DFT results

formula; symmetry; case; experiment; theory; remark; result
Hf₂TaNb₃N₆; R32, No. 155; -; -; PBEsol; -; "c33 635.8 GPa; c44 170.8 GPa; isotropic Poisson ratio (VRH) 0.250; vL (polycrystal) 7.050 km s⁻¹; vt (polycrystal) 4.071 km s⁻¹; Debye temperature from elastic wave velocities 609.9 K"
beta-gallium(III) nitride; -; (110)-plane biaxial strain: -1.2%; unstrained GaN (zincblende, F-43m): density 6.095 g/cm³; r²SCAN; -; "ρ_calc 6.218 g/cm³; average nearest-neighbor distance 1.932 Å; minimum first-shell distance around N 1.932 Å; longest N–neighbour distance in the first coordination sphere 1.941 Å; strain component in the direction normal to (110) 0.699 %"
ZrHfN₂; R3̄m, No. 166; -; -; HSE06; -; mean atomic volume 11.7 Å³/atom
GaB₂N₃; P3m1, No. 156; -; -; MACE-MPA-0 (machine-learned potential); -; mean atomic volume 7.6 Å³/atom
NbVN₂; P3m1, No. 156; -; -; r²SCAN; -; heat of formation -0.94 eV/atom
Ge2In2STe4; P-3m1; -; -; HSE06; doubtful: it includes the strain energy of another functional's geometry; heat of formation -0.19 eV/atom
FeSi2; Fm-3m; -1% biaxial strain in the (111) plane; unstrained FeSi2 (P4/mmm): volume 12.47 Å³/atom (diffraction); HSEsol; -; mean atomic volume 12.3 Å³/atom
B2 VRu; Pm-3m; +1.5% biaxial strain in the (110) plane; -; r2SCAN+rVV10; -; "electronic DOS in a window of about ±0.2 eV centered on the Fermi energy 1.566 states/eV per atom; average band velocity magnitude at EF 3.085 10⁵ m/s; strain energy Es 6.810 meV/atom; average in-plane stress (σxx + σyy)/2 (tensile > 0) 5.620 GPa"